First-principles data

We ran r²SCAN+rVV10 on monoclinic ordered MoS1.5Se0.5 [P21/m] and found that its computed band gap is 0.79 eV. In the lab, MoS1.5Se0.5 (alloy, P63/mmc) shows an optical gap of 1.79 eV (1 layer, photoluminescence).
We ran GGA-PBE on Ni2GeSi [Pmn21] (+3% biaxial strain in the (001) plane) and found that its density of states within about 0.2 eV of the Fermi level is 0.282 states/eV per atom and its mean in-plane stress, positive in tension is 5.830 GPa.
When macedonite (PbTiO3) (-1.6% uniaxial strain along [110]) is calculated with PET-OMat-S+D3(BJ) (machine-learned potential), the lowest optical phonon at the zone centre (negative if imaginary) is 98.81 cm⁻¹.
When orthorhombic hafnium tin oxide HfSnO4 [Cmmm] (+2.4% uniaxial strain along [100]) is calculated with GGA-PBEsol, the mean transverse strain is -0.335 %.
We ran PET-OMat-S (machine-learned potential) on L11 NiCu and found that its formation energy is 0.01 eV/atom.
When rhombohedral CdZnSeTe [R3m] (+1.5% uniaxial strain along [1-100]) is calculated with HSE06@PBE, the computed smallest direct gap is 1.471 eV.
We ran CHGNet 0.3.0 (machine-learned potential) on SiGe [Cm] (+2.4% uniaxial strain along [010], other dimensions held) and found that its energy relative to the unstrained cell is 2.528 meV/atom and its uniaxial stress, positive in tension is 1.479 GPa.
When monoclinic ZrSi2N4 [Pm] (+2% uniaxial strain along [100], other dimensions held) is calculated with GGA-PBE, the mean distance to the nearest neighbour is 1.809 Å, the shortest distance from Si to its first shell of neighbours is 1.710 Å and the longest distance from Si to its first shell of neighbours is 1.861 Å.
We ran Stillinger-Weber (force field) on cubic ordered Cd0.25Hg0.75Se [P-43m] and found that its volume is 28.0 Å³/atom.
When trigonal Mn-Fe compound MnFe2 [P-3m1] is calculated with PET-OMat-S (machine-learned potential) (remark: without LO-TO splitting), the highest zone-center phonon frequency is 237 cm-1.
When monoclinic ZrSiO4 [P21] is calculated with rigid-ion Morse (force field), the volume is 10.2 Å³/atom. When ZrSiO4 (I41/amd) is measured, the volume is 10.90 Å³/atom (diffraction).
We ran PET-MAD-S 1.6 (machine-learned potential) on orthorhombic ordered Cd0.8Zn0.2Se [Imm2] and found that its volume is 27.5 Å³/atom.
We ran LDA+SOC on hexagonal ordered W0.5Mo0.5Te2 [P-6m2] (+1% biaxial strain in the (0001) plane) and found that its mean electron effective mass is 0.47 m_e.
We ran GGA-PBEsol on tetragonal titanium niobium oxide TiNbO4 [I-4m2] (+2.25% shear strain between [100] and [001]) and found that its net magnetic moment is 0.09 μB/atom.
When monoclinic ordered PbGe1.5Si1.5 [Cm] is calculated with PET-OMAD-S (machine-learned potential), the bulk modulus is 56 GPa.
When cubic perovskite SrHfO3 (at 2 GPa) is calculated with rSCAN, the volume is 13.6 Å³/atom.